orthorhombic ordered SnS$_{0.25}$Se$_{0.75}$ (Pmmm) by MACE-MPA-0 (machine-learned potential) => atomic volume 27 Å³/atom
MoSi2-type Au$_2$Al (I4/mmm), at p = 12 GPa by EAM (force field) => atomic volume 16 Å³/atom
monoclinic RuPtInSb (Cm) by DFT (r2SCAN) => atomic volume 19 Å³/atom
rhombohedral ScBN$_2$ (R$\bar{3}$m) by DFT (PBE) => atomic volume 8 Å³/atom
BaPd2CSe (P4mm), +1% biaxial strain in the (100) plane by PET-MAD-S 1.6 (machine-learned potential) => atomic volume 20 Å³/atom
hexagonal MoC (P6$_3$/mmc) by PET-OMat-S (machine-learned potential) => atomic volume 12 Å³/atom
rock-salt GeC (Fm-3m) by GFN1-xTB (tight binding) => atomic volume 11 Å³/atom
Zn2HgBeTe4 (No. 5), +0.8% biaxial strain in the (001) plane by SevenNet-0 (machine-learned potential) => atomic volume 30 Å³/atom
tetragonal PbCdF$_4$ (P4/mmm), +3% axial strain in the [110] direction by SevenNet-l3i5 (machine-learned potential) => atomic volume 16 Å³/atom
orthorhombic AgTlTe (Pnma), biaxially strained by +1.6% in the (001) plane by DFT (PBE) => atomic volume 29 Å³/atom [expt.: unstrained AgTlTe (Pnma): volume 27.63 Å³/atom (diffraction)]
orthorhombic Zr$_2$VRu$_3$Si$_3$ (Amm2) by PET-OMat-S (machine-learned potential) => atomic volume 15 Å³/atom
cotunnite HfO2 (Pnma), -1% biaxial strain in the (010) plane by DFT (LDA) => atomic volume 9 Å³/atom [expt.: unstrained HfO2 (P21/c): volume 11.53 Å³/atom (diffraction)]
wurtzite ZnS, -1.2% axial strain in the [11$\bar{2}$0] direction by PBEsol+D3(BJ) => atomic volume 19 Å³/atom [expt.: unstrained ZnS (P63mc): volume 19.81 Å³/atom (diffraction)]
Sn3Ge5 (Pmm2) by GFN1-xTB (tight binding) => atomic volume 27 Å³/atom
tetragonal GeSb$_2$Te$_4$ (I$\bar{4}$m2) by DFT (PBEsol) => atomic volume 31 Å³/atom
GaBNP (P-6m2), +0.8% uniaxial strain along [11-20] by PBE+D3(BJ) => atomic volume 15 Å³/atom
orthorhombic Au$_3$Cu$_3$Sn$_2$ (Amm2) by DFT (r2SCAN) => atomic volume 17 Å³/atom
cubic PbHfO3 (Pm-3m), started as Pm-3m by DFT (PBEsol) => atomic volume 14 Å³/atom [expt.: PbHfO3 (Pbam): volume 14.10 Å³/atom (100 K, diffraction)]
rhombohedral PbSiCTe (R3m), at p = 3 GPa by r2SCAN+rVV10 => atomic volume 24 Å³/atom
rhombohedral Nb$_4$ZrN$_5$ (R$\bar{3}$m), at p = 6 GPa by DFT (PBEsol) => atomic volume 11 Å³/atom
MgAg2In (Fm-3m) by vdW-DF-C09 => atomic volume 19 Å³/atom
tetragonal CdInTeSe (P4/mmm) by CHGNet 0.3.0 (machine-learned potential) => atomic volume 28 Å³/atom
tetragonal Hg$_2$TiMnO$_6$ (P4/mmm) by DFT (PBE) => atomic volume 12 Å³/atom
Ga2PAs (Pmn21), +1% biaxial strain in the (001) plane by GFN1-xTB (tight binding) => atomic volume 23 Å³/atom